DFT results

[HSE06+D3] sulphur dioxide (P1), at 0.5 gigapascals: lowest optical phonon at the zone centre (negative if imaginary) = 40.51 cm⁻¹
[DFT (PBEsol)] HfIr₃ (Pm-3m): volume = 15 Å³ per atom [observed: volume = 15.23 Å³/atom (diffraction)]
[HSE06 hybrid DFT] CaLaS2F (P4/nmm): formation energy = -2.8 eV per atom
[rVV10] ZrSnS₄ (P2/m): shear modulus (Hill average) = 19.29 GPa, Young's modulus (Hill average) = 49.24 GPa, Poisson's ratio (Hill average) = 0.277
[r2SCAN meta-GGA] YbRu2P2 (I4/mmm) (remark: without LO-TO splitting): highest zone-center phonon frequency = 402 cm⁻¹
[HSE06 hybrid DFT] Ca₂GaSi (Amm2): calculated band gap = 0.0 eV
[HSE06 hybrid DFT] HfTaZrSi₆ (P2): formation energy = -0.5 eV per atom
[r2SCAN meta-GGA] La2AlPb (Amm2): volume = 32 Å³ per atom